Computed values

compound  space group  case  functional  remark  result  lab value
β-Sr<sub>2</sub>SiO<sub>4</sub>  P2<sub>1</sub>/c  temperature: 300  Boltzmann equation in the hybrid HSE06  -  mean phonon thermal conductivity at 300 K from Boltzmann transport with the HSE06 hybrid functional 1.67 W/m-K; lowest directional lattice thermal conductivity at 300 K from the Boltzmann transport equation with HSE06 1.41 W/m-K; max/min LTC anisotropy at 300 K (DFT-HSE06 + BTE) 1.46; mean ratio of phonon linewidth to phonon frequency at 300 K from the Boltzmann equation with HSE06 force constants 3.53 %; coherence (tunnelling) conductivity normalised to total κ<sub>L</sub> at 300 K (HSE06 + BTE) 25.93 %  -
orthorhombic CuPS  Pnma  temperature: 300  Boltzmann equation in the hybrid HSE06  -  mean phonon thermal conductivity at 300 K from Boltzmann transport with the HSE06 hybrid functional 8.40 W/m-K; mean ratio of phonon linewidth to phonon frequency at 300 K from the Boltzmann equation with HSE06 force constants 2.34 %; coherence (tunnelling) conductivity normalised to total κ<sub>L</sub> at 300 K (HSE06 + BTE) 1.96 %  -
spinel MgRh<sub>2</sub>O<sub>4</sub>  Fd-3m  temperature: 300  Boltzmann equation in the hybrid HSE06  -  mean phonon thermal conductivity at 300 K from Boltzmann transport with the HSE06 hybrid functional 70.57 W/m-K; lowest directional lattice thermal conductivity at 300 K from the Boltzmann transport equation with HSE06 70.57 W/m-K; max/min LTC anisotropy at 300 K (DFT-HSE06 + BTE) 1.00; mean ratio of phonon linewidth to phonon frequency at 300 K from the Boltzmann equation with HSE06 force constants 0.50 %; coherence (tunnelling) conductivity normalised to total κ<sub>L</sub> at 300 K (HSE06 + BTE) 1.00 %  -
BaSc2F8  C2/m  temperature: 300  Boltzmann equation in the hybrid HSE06  -  mean phonon thermal conductivity at 300 K from Boltzmann transport with the HSE06 hybrid functional 2.47 W/m-K; lowest directional lattice thermal conductivity at 300 K from the Boltzmann transport equation with HSE06 2.07 W/m-K; max/min LTC anisotropy at 300 K (DFT-HSE06 + BTE) 1.42; mean ratio of phonon linewidth to phonon frequency at 300 K from the Boltzmann equation with HSE06 force constants 5.40 %; coherence (tunnelling) conductivity normalised to total κ<sub>L</sub> at 300 K (HSE06 + BTE) 28.00 %  -
rhombohedral InGeSe  R-3m  temperature: 300, grain: 20  Boltzmann equation in the hybrid HSE06+D3  -  mean phonon thermal conductivity at 300 K from Boltzmann transport with the HSE06 hybrid functional 12.04 W/m-K; lowest directional lattice thermal conductivity at 300 K from the Boltzmann transport equation with HSE06 2.76 W/m-K; max/min LTC anisotropy at 300 K (DFT-HSE06 + BTE) 6.05; mean ratio of phonon linewidth to phonon frequency at 300 K from the Boltzmann equation with HSE06 force constants 0.55 %; coherence (tunnelling) conductivity normalised to total κ<sub>L</sub> at 300 K (HSE06 + BTE) 0.34 %; HSE06 mean phonon thermal conductivity κ<sub>ph</sub> from the Boltzmann transport equation at 300 K and 20 nm grain size 2.855 W/m-K  -
Sr2P2Se6  P21/c  temperature: 300  Boltzmann equation in the hybrid HSE06  -  mean phonon thermal conductivity at 300 K from Boltzmann transport with the HSE06 hybrid functional 0.946 W/m-K; lowest directional lattice thermal conductivity at 300 K from the Boltzmann transport equation with HSE06 0.87 W/m-K; max/min LTC anisotropy at 300 K (DFT-HSE06 + BTE) 1.23; mean ratio of phonon linewidth to phonon frequency at 300 K from the Boltzmann equation with HSE06 force constants 2.78 %; coherence (tunnelling) conductivity normalised to total κ<sub>L</sub> at 300 K (HSE06 + BTE) 14.55 %  -
triclinic BiMg<sub>2</sub>MnO<sub>6</sub>  P1  temperature: 300  Boltzmann equation in the hybrid HSE06  without scattering by spins  mean phonon thermal conductivity at 300 K from Boltzmann transport with the HSE06 hybrid functional 7.54 W/m-K; lowest directional lattice thermal conductivity at 300 K from the Boltzmann transport equation with HSE06 5.92 W/m-K; max/min LTC anisotropy at 300 K (DFT-HSE06 + BTE) 1.46  -
cristobalite-type BAsO<sub>4</sub>  I-4  temperature: 300  Boltzmann equation in the hybrid HSE06  -  mean phonon thermal conductivity at 300 K from Boltzmann transport with the HSE06 hybrid functional 40.28 W/m-K; lowest directional lattice thermal conductivity at 300 K from the Boltzmann transport equation with HSE06 33.91 W/m-K; max/min LTC anisotropy at 300 K (DFT-HSE06 + BTE) 1.28; mean ratio of phonon linewidth to phonon frequency at 300 K from the Boltzmann equation with HSE06 force constants 0.78 %; coherence (tunnelling) conductivity normalised to total κ<sub>L</sub> at 300 K (HSE06 + BTE) 0.29 %  -
orthorhombic Cd<sub>3</sub>Ti<sub>2</sub>O<sub>7</sub>  Cmc2<sub>1</sub>  temperature: 300  Boltzmann equation in the hybrid HSE06  -  mean phonon thermal conductivity at 300 K from Boltzmann transport with the HSE06 hybrid functional 2.50 W/m-K; lowest directional lattice thermal conductivity at 300 K from the Boltzmann transport equation with HSE06 2.50 W/m-K; max/min LTC anisotropy at 300 K (DFT-HSE06 + BTE) 1.00; mean ratio of phonon linewidth to phonon frequency at 300 K from the Boltzmann equation with HSE06 force constants 4.52 %; coherence (tunnelling) conductivity normalised to total κ<sub>L</sub> at 300 K (HSE06 + BTE) 30.00 %  -
AgZnGaSe3  Cm  temperature: 300  Boltzmann equation in the hybrid HSE06  -  mean phonon thermal conductivity at 300 K from Boltzmann transport with the HSE06 hybrid functional 2.89 W/m-K; lowest directional lattice thermal conductivity at 300 K from the Boltzmann transport equation with HSE06 2.60 W/m-K; max/min LTC anisotropy at 300 K (DFT-HSE06 + BTE) 1.28; mean ratio of phonon linewidth to phonon frequency at 300 K from the Boltzmann equation with HSE06 force constants 2.73 %; coherence (tunnelling) conductivity normalised to total κ<sub>L</sub> at 300 K (HSE06 + BTE) 3.20 %  -
cubic ordered Mg<sub>0.75</sub>Zn<sub>0.25</sub>Te  P-43m  temperature: 300  Boltzmann equation in the hybrid HSE06  -  mean phonon thermal conductivity at 300 K from Boltzmann transport with the HSE06 hybrid functional 11.29 W/m-K; lowest directional lattice thermal conductivity at 300 K from the Boltzmann transport equation with HSE06 11.29 W/m-K; max/min LTC anisotropy at 300 K (DFT-HSE06 + BTE) 1.00; mean ratio of phonon linewidth to phonon frequency at 300 K from the Boltzmann equation with HSE06 force constants 0.97 %; coherence (tunnelling) conductivity normalised to total κ<sub>L</sub> at 300 K (HSE06 + BTE) 1.05 %  -
Si8Te7Se  R3m  temperature: 300  Boltzmann equation in the hybrid HSE06  k-mesh untested  mean phonon thermal conductivity at 300 K from Boltzmann transport with the HSE06 hybrid functional 3.78 W/m-K; lowest directional lattice thermal conductivity at 300 K from the Boltzmann transport equation with HSE06 2.52 W/m-K; max/min LTC anisotropy at 300 K (DFT-HSE06 + BTE) 1.75  -
tetragonal ordered Mg<sub>0.5</sub>Hg<sub>0.5</sub>Te  I-42d  temperature: 300  Boltzmann equation in the hybrid HSE06  -  mean phonon thermal conductivity at 300 K from Boltzmann transport with the HSE06 hybrid functional 1.20 W/m-K; smallest principal value of the lattice thermal conductivity tensor at 300 K (HSE06) 1.17 W/m-K; max/min LTC anisotropy at 300 K (DFT-HSE06 + BTE) 1.03; mean ratio of phonon linewidth to phonon frequency at 300 K from the Boltzmann equation with HSE06 force constants 3.12 %; coherence (tunnelling) conductivity normalised to total κ<sub>L</sub> at 300 K (HSE06 + BTE) 5.86 %  -
CuGaTe2  P-4m2  temperature: 300  Boltzmann equation in the hybrid HSE06  -  mean phonon thermal conductivity at 300 K from Boltzmann transport with the HSE06 hybrid functional 11.60 W/m-K; lowest directional lattice thermal conductivity at 300 K from the Boltzmann transport equation with HSE06 9.59 W/m-K; max/min LTC anisotropy at 300 K (DFT-HSE06 + BTE) 1.31; mean ratio of phonon linewidth to phonon frequency at 300 K from the Boltzmann equation with HSE06 force constants 1.02 %; coherence (tunnelling) conductivity normalised to total κ<sub>L</sub> at 300 K (HSE06 + BTE) 0.32 %  CuGaTe2 (chalcopyrite, I-42d): thermal conductivity 6.4 W/(m K)
perovskite BaSnO<sub>3</sub>  -  temperature: 300  Boltzmann equation in the hybrid HSE06  -  mean phonon thermal conductivity at 300 K from Boltzmann transport with the HSE06 hybrid functional 7.95 W/m-K; lowest directional lattice thermal conductivity at 300 K from the Boltzmann transport equation with HSE06 7.95 W/m-K; max/min LTC anisotropy at 300 K (DFT-HSE06 + BTE) 1.00; mean ratio of phonon linewidth to phonon frequency at 300 K from the Boltzmann equation with HSE06 force constants 2.42 %; coherence (tunnelling) conductivity normalised to total κ<sub>L</sub> at 300 K (HSE06 + BTE) 3.66 %  thermal conductivity 9.7 W/(m K) (polycrystal, 95% dense, 295 K, from thermal diffusivity and heat capacity)
orthorhombic GdAsTe  Pnma  temperature: 300  Boltzmann equation in the hybrid HSE06  without scattering by spins, k-mesh untested  mean phonon thermal conductivity at 300 K from Boltzmann transport with the HSE06 hybrid functional 5.21 W/m-K; lowest directional lattice thermal conductivity at 300 K from the Boltzmann transport equation with HSE06 3.65 W/m-K; max/min LTC anisotropy at 300 K (DFT-HSE06 + BTE) 1.98  -
Cd3Te2S  Cmc21  temperature: 300  Boltzmann equation in the hybrid HSE06  -  mean phonon thermal conductivity at 300 K from Boltzmann transport with the HSE06 hybrid functional 4.28 W/m-K; lowest directional lattice thermal conductivity at 300 K from the Boltzmann transport equation with HSE06 4.03 W/m-K; max/min LTC anisotropy at 300 K (DFT-HSE06 + BTE) 1.16; mean ratio of phonon linewidth to phonon frequency at 300 K from the Boltzmann equation with HSE06 force constants 1.59 %; coherence (tunnelling) conductivity normalised to total κ<sub>L</sub> at 300 K (HSE06 + BTE) 1.90 %  -
chalcopyrite BeSiAs<sub>2</sub>  I-42d  temperature: 300  Boltzmann equation in the hybrid HSE06  -  mean phonon thermal conductivity at 300 K from Boltzmann transport with the HSE06 hybrid functional 138.33 W/m-K; lowest directional lattice thermal conductivity at 300 K from the Boltzmann transport equation with HSE06 137.28 W/m-K; max/min LTC anisotropy at 300 K (DFT-HSE06 + BTE) 1.02; mean ratio of phonon linewidth to phonon frequency at 300 K from the Boltzmann equation with HSE06 force constants 0.19 %; coherence (tunnelling) conductivity normalised to total κ<sub>L</sub> at 300 K (HSE06 + BTE) 0.37 %  -
cubic ordered In<sub>0.75</sub>Ga<sub>0.25</sub>Sb  P-43m  temperature: 300  Boltzmann equation in the hybrid HSE06  k-mesh untested  mean phonon thermal conductivity at 300 K from Boltzmann transport with the HSE06 hybrid functional 13.55 W/m-K; lowest directional lattice thermal conductivity at 300 K from the Boltzmann transport equation with HSE06 13.55 W/m-K; max/min LTC anisotropy at 300 K (DFT-HSE06 + BTE) 1.00  -
trigonal TlPt<sub>2</sub>S<sub>3</sub>  P-3m1  temperature: 300  Boltzmann equation in the hybrid HSE06+D3  relaxed again to a c axis 11% shorter than its try's  mean phonon thermal conductivity at 300 K from Boltzmann transport with the HSE06 hybrid functional 3.21 W/m-K; lowest directional lattice thermal conductivity at 300 K from the Boltzmann transport equation with HSE06 0.98 W/m-K; max/min LTC anisotropy at 300 K (DFT-HSE06 + BTE) 4.39; mean ratio of phonon linewidth to phonon frequency at 300 K from the Boltzmann equation with HSE06 force constants 0.94 %; coherence (tunnelling) conductivity normalised to total κ<sub>L</sub> at 300 K (HSE06 + BTE) 4.91 %  -
monoclinic Mg<sub>2</sub>NiNb<sub>2</sub>O<sub>8</sub>  C2/c  temperature: 300  Boltzmann equation in the hybrid HSE06  without scattering by spins  mean phonon thermal conductivity at 300 K from Boltzmann transport with the HSE06 hybrid functional 5.33 W/m-K; lowest directional lattice thermal conductivity at 300 K from the Boltzmann transport equation with HSE06 4.53 W/m-K; max/min LTC anisotropy at 300 K (DFT-HSE06 + BTE) 1.44  -
ZnBeSi2N4  I-4  temperature: 300, grain: 1  Boltzmann equation in the hybrid HSE06  -  mean phonon thermal conductivity at 300 K from Boltzmann transport with the HSE06 hybrid functional 53.69 W/m-K; lowest directional lattice thermal conductivity at 300 K from the Boltzmann transport equation with HSE06 49.44 W/m-K; max/min LTC anisotropy at 300 K (DFT-HSE06 + BTE) 1.26; mean ratio of phonon linewidth to phonon frequency at 300 K from the Boltzmann equation with HSE06 force constants 0.35 %; coherence (tunnelling) conductivity normalised to total κ<sub>L</sub> at 300 K (HSE06 + BTE) 0.22 %; HSE06 mean phonon thermal conductivity κ<sub>ph</sub> from the Boltzmann transport equation at 300 K and 1 nm grain size 1.50 W/m-K  -
ScV2O6  Cm  temperature: 300  Boltzmann equation in the hybrid HSE06  without scattering by spins  mean phonon thermal conductivity at 300 K from Boltzmann transport with the HSE06 hybrid functional 2.75 W/m-K; lowest directional lattice thermal conductivity at 300 K from the Boltzmann transport equation with HSE06 1.91 W/m-K; max/min LTC anisotropy at 300 K (DFT-HSE06 + BTE) 1.97  -